Simulation summary

CdHgTe2 (space group P-4m2) was studied in mBJ, where its calculated min. direct gap equals 0.824 eV.

Within PET-OMat-S (machine-learned potential), ZnCd<sub>2</sub>SeTe<sub>2</sub> (space group #119) is found to have a minimum optical phonon frequency ω<sub>min</sub> at the Γ point (imaginary modes negative) of 39.34 cm-1, a directionally averaged lattice thermal conductivity κ<sub>L</sub> at 300 K of 5.425 W m⁻¹ K⁻¹, a lattice thermal conductivity perpendicular to the c axis at 300 K of 5.862 W m⁻¹ K⁻¹ and an isotopically pure lattice thermal conductivity κ<sub>pure</sub> at 300 K, averaged over x, y and z of 5.541 W m⁻¹ K⁻¹.

Within PBEsol, AlNbN<sub>2</sub> (space group #156) is found to have a formation energy of -0.95 eV per atom.

Within PET-OMAD-S (machine-learned potential), zirconium monotelluride (ZrTe) (space group #187) is found to have an atomic volume of 23.4 Å3/atom. In the lab, it shows a volume of 23.63 Å³/atom (diffraction).

GeSi<sub>2</sub> (space group #156) was studied in PBEsol (remark: without LO-TO splitting), where its highest optical phonon frequency at Γ equals 485 cm-1.

AlB2-type NbB2 (space group P6/mmm) was studied in PBEsol, where its G<sub>H</sub> equals 224.9 GPa, its aggregate Young's modulus Y (VRH) equals 540.6 GPa, its elastic modulus C<sub>11</sub> equals 629.7 GPa, its elastic modulus C<sub>12</sub> equals 113.2 GPa, its elastic modulus C<sub>13</sub> equals 193.3 GPa and its elastic modulus C<sub>33</sub> equals 468.4 GPa. When it is measured, the Young's modulus is 539 GPa (powder).

NbTiHf<sub>2</sub>N<sub>4</sub> (space group #119) was studied in PBEsol, where its density of states N(E) averaged over approximately E<sub>F</sub> ± 0.2 eV equals 0.405 states/eV per atom, its G<sub>H</sub> equals 168.5 GPa, its aggregate Young's modulus Y (VRH) equals 424.7 GPa, its elastic modulus C<sub>11</sub> equals 650.6 GPa, its elastic modulus C<sub>12</sub> equals 118.4 GPa and its elastic modulus C<sub>13</sub> equals 116.9 GPa.

GaPdLi<sub>2</sub> (space group #216) was studied in PBEsol, where its density of states N(E) averaged over approximately E<sub>F</sub> ± 0.2 eV equals 0.357 states/eV per atom, its average v<sub>F</sub> equals 8.648 10⁵ m/s, its G<sub>H</sub> equals 31.68 GPa, its aggregate Young's modulus Y (VRH) equals 83.57 GPa, its elastic modulus C<sub>11</sub> equals 93.84 GPa and its elastic modulus C<sub>12</sub> equals 68.54 GPa.

Within r2SCAN, VWN<sub>2</sub> (space group #187) is found to have an atomic volume of 9.4 Å3/atom.

Si<sub>2</sub>GeSn (space group #25) (ε<sub>biax</sub> = +1.5% in the (001) plane) was studied in PBEsol, where its shear sound speed (polycrystalline) equals 3.200 km/s and its Debye characteristic temperature from elastic data equals 364.4 K.

Al<sub>4</sub>Ba (space group #139) was studied in PBEsol, where its room-temperature resistivity equals 23.9 μΩ-cm.

Within PBEsol, TiVB2 (space group P4/mmm) (on the lattice of TiVC2) is found to have a room-temperature resistivity of 5.0 μΩ-cm.